With HSE06, we obtain for neodymium disilicate (Nd2Si2O7) [P-1, no. 2] (remark: 4f levels left out) a calculated minimum vertical gap between the valence and conduction bands of 6.59 eV. Calculations on Ti2SnO6 [Fddd, no. 70] with HSE06 yield a calculated minimum vertical gap between the valence and conduction bands of 4.28 eV, a bandgap calculated with spin–orbit coupling (SOC) of 4.28 eV, a crystal density of 4.73 g/cc and an energy above the lowest-energy combination of other phases of 48 meV per atom. With HSE06, we obtain for barium dititanate (BaTi2O5) [C2, no. 5] a calculated minimum vertical gap between the valence and conduction bands of 4.21 eV and a bandgap calculated with spin–orbit coupling (SOC) of 3.68 eV. In experiments on it, the band gap is 3.4 eV (single crystal, optical absorption edge). With HSE06, we obtain for X1 phase YSO a calculated minimum vertical gap between the valence and conduction bands of 6.70 eV and a bandgap calculated with spin–orbit coupling (SOC) of 6.52 eV. Measurements on Y2SiO5 (C2/c) find an optical gap of 6.69 eV (8 K). With HSE06, we obtain for Bi2O5 [C2/c] a calculated minimum vertical gap between the valence and conduction bands of 0.44 eV and a bandgap calculated with spin–orbit coupling (SOC) of 0.43 eV. With HSE06, we obtain for SrSn2Se5 [Cmcm, no. 63] a calculated minimum vertical gap between the valence and conduction bands of 0.69 eV and a bandgap calculated with spin–orbit coupling (SOC) of 0.65 eV. Calculations on MgPtMoO6 [P-42_1m, no. 113] with HSE06 yield a calculated minimum vertical gap between the valence and conduction bands of 2.18 eV and a bandgap calculated with spin–orbit coupling (SOC) of 1.92 eV. With r2SCAN+rVV10, we obtain for Cs2Hg3Te4 [Ibam] a calculated minimum vertical gap between the valence and conduction bands of 1.59 eV. Calculations on mercury titanate (HgTiO3) [R-3, no. 148] with HSE06 yield a calculated minimum vertical gap between the valence and conduction bands of 3.05 eV and a bandgap calculated with spin–orbit coupling (SOC) of 2.96 eV. Calculations on GdScAl2O6 [Pmc2_1, no. 26] with HSE06 yield a calculated minimum vertical gap between the valence and conduction bands of 6.38 eV. Calculations on orthorhombic lanthanum yttrium oxide with HSE06 yield a calculated minimum vertical gap between the valence and conduction bands of 6.33 eV. Calculations on YCrTeO6 [P-31c, no. 163] with HSE06 yield a calculated minimum vertical gap between the valence and conduction bands of 4.64 eV. Calculations on GaAlTe2 [P6_3mc, no. 186] with HSE06+D3 yield a calculated minimum vertical gap between the valence and conduction bands of 1.72 eV, a bandgap calculated with spin–orbit coupling (SOC) of 0.90 eV, a crystal density of 5.06 g/cc and an energy above the lowest-energy combination of other phases of 5 meV per atom. With HSE06, we obtain for Sn4Se3S [Pm, no. 6] a calculated minimum vertical gap between the valence and conduction bands of 1.35 eV and a bandgap calculated with spin–orbit coupling (SOC) of 0.96 eV. When Sn4Se3S (alloy, Pnma) is measured, the band gap is 0.99 eV (77 K). With HSE06, we obtain for Tm2Be2O5 [P-1, no. 2] (remark: 4f levels left out) a calculated minimum vertical gap between the valence and conduction bands of 5.87 eV and a bandgap calculated with spin–orbit coupling (SOC) of 5.68 eV. Calculations on Sn5V6O24 [P1, no. 1] with HSE06 yield a calculated minimum vertical gap between the valence and conduction bands of 3.38 eV and a bandgap calculated with spin–orbit coupling (SOC) of 3.37 eV.